1. orthorhombic InSc2BN4 (No. 65): r2SCAN0 (remark: doubtful: the step to a band edge, which was taken from another method's bands, may not hold here) theoretical band gap 1.46 eV
2. orthorhombic Mg2LiNaF6 (No. 38), pressure: 10 GPa: HSE06@PBE theoretical band gap 10.18 eV
3. tetragonal ZnSn2CdO4 (No. 99): HSE06@PBE theoretical band gap 1.41 eV
4. VWO5 (Pmn21), no spin: PBE+U theoretical band gap 0.00 eV
5. β-RuTa: vdW-DF-cx theoretical band gap 0.00 eV
6. monoclinic Sn3Ge5 (No. 6), pressure: 0.5 GPa: LDA theoretical band gap 0.00 eV
7. tetragonal Al2GaInSb4 (No. 115): HSE06@PBE theoretical band gap 0.92 eV
8. ThCr2Si2-type Ni2BaAs2: PBEsol theoretical band gap 0.00 eV [lab value: band gap = 0 eV (metallic, no gap)]